First-principles data

[DFT-r2SCAN] LiIn2 (P-3m1, #164): cell volume per atom = 22.7 A^3/atom
[rigid-ion Morse (force field)] SrSnO3 (Imma, #74), (001) biaxial strain, ε = +1.5%: cell volume per atom = 13.7 A^3/atom; vs lab value: unstrained SrSnO3 (Pnma): volume 13.13 Å³/atom (diffraction)
[SevenNet-0 (machine-learned potential)] CoNiSi4 (R-3m, #166), uniaxial strain ∥ [1-100]: -0.5%: cell volume per atom = 13.1 A^3/atom
[MACE-MPA-0 (machine-learned potential)] Cd3SeTe2 (I-4m2, #119), (001) biaxial strain, ε = -1.6%: cell volume per atom = 34.1 A^3/atom
[SevenNet-0 (machine-learned potential)] Cu5Co3 (P-6m2, #187), at p = 8 GPa: cell volume per atom = 12.0 A^3/atom
[PET-OMAD-S (machine-learned potential)] YCoGa5 (P4/mmm), +1.5% biaxial strain in the (001) plane: cell volume per atom = 17.0 A^3/atom
[MEAM (force field)] rock-salt TiC, at p = 2 GPa: cell volume per atom = 10.7 A^3/atom; vs lab value: TiC (Fm-3m) at ambient pressure: volume 10.13 Å³/atom (diffraction)
[SevenNet-0 (machine-learned potential)] NaFeNb2O6 (P4/mmm), at 10 GPa: cell volume per atom = 12.3 A^3/atom
[r2SCAN+rVV10] HgSnSeTe (P-6m2, #187): cell volume per atom = 32.3 A^3/atom
[rigid-ion Morse (force field)] ordered Sn0.5Si0.5O2 (I41/a, #88): cell volume per atom = 10.1 A^3/atom
[Stillinger-Weber (force field)] Cd2SSe (P-4m2): cell volume per atom = 26.2 A^3/atom
[DFT-PBEsol] MoRe3 (P63/mmc, #194): cell volume per atom = 14.8 A^3/atom
[DFT-PBE] PdNiSi2 (Pmn21): cell volume per atom = 13.7 A^3/atom
[DFT-PBE] NaC (I41/acd, #142), (001) biaxial strain, ε = +0.75%: cell volume per atom = 18.3 A^3/atom; vs lab value: unstrained NaC (I41/acd): volume 18.29 Å³/atom (diffraction)
[DFT-PBEsol] MgSiO3 (R3c), -0.8% uniaxial strain along [1-100]: cell volume per atom = 8.4 A^3/atom; vs lab value: unstrained MgSiO3 (Pbca): volume 10.42 Å³/atom (diffraction)
[DFT-PBE] ordered Ta0.5Nb0.5P (Pmm2, #25): cell volume per atom = 16.0 A^3/atom
[PBE+D4] CdCl2 (R-3m, #166), (0001) biaxial strain, ε = +4.5%: cell volume per atom = 26.1 A^3/atom; vs lab value: unstrained CdCl2 (R-3m): volume 24.94 Å³/atom (diffraction)
[PET-OMat-S (machine-learned potential)] Fe2PI (P-6m2, #187): cell volume per atom = 17.1 A^3/atom
[DFT (LDA)] SnC (P63mc, #186): cell volume per atom = 15.2 A^3/atom
[DFT-PBE] Sr2RuSnO6 (C2/m, #12): cell volume per atom = 13.1 A^3/atom
[DFT-PBE] CuBiO2 (P3m1, #156), at p = 8 GPa: cell volume per atom = 15.3 A^3/atom
[PBE+D3(BJ)] AuAlCl4 (R-3m, #166): cell volume per atom = 21.1 A^3/atom
[r2SCAN+rVV10] ordered Ge0.5Sn0.5N (R-3m, #166), at p = 7.5 GPa: cell volume per atom = 12.3 A^3/atom
[DFT-PBEsol] LaLuAl2O6 (R32, #155): cell volume per atom = 10.3 A^3/atom
[PBE+U] CsVF4 (Pmmn, #59): cell volume per atom = 17.7 A^3/atom
[MACE-MPA-0+D3(BJ) (machine-learned potential)] ordered Ge0.5Si0.5C (P-6m2, #187) (remark: doubtful: it relaxed to a cell whose proportions differ from the given one's by over 8%): cell volume per atom = 15.4 A^3/atom
[DFT-PBEsol] ordered In0.5Ga0.5As0.5Sb0.5 (Pmm2, #25), (100) biaxial strain, ε = +1.6%: cell volume per atom = 29.0 A^3/atom
[PBE+D3(BJ)] ordered Ga0.5Al0.5N (P3m1, #156): cell volume per atom = 11.1 A^3/atom
[PBE+D3(BJ)] Ga2TeSe (P-3m1), +3.6% biaxial strain in the (0001) plane: cell volume per atom = 28.6 A^3/atom
[SevenNet-l3i5 (machine-learned potential)] Ta2NbN3 (P-62m, #189), at p = 4 GPa: cell volume per atom = 11.5 A^3/atom
[SevenNet-l3i5 (machine-learned potential)] D019 Ni3Al: cell volume per atom = 11.2 A^3/atom
[vdW-DF-C09] Ba3LaTaAl3O12 (Amm2, #38): cell volume per atom = 12.1 A^3/atom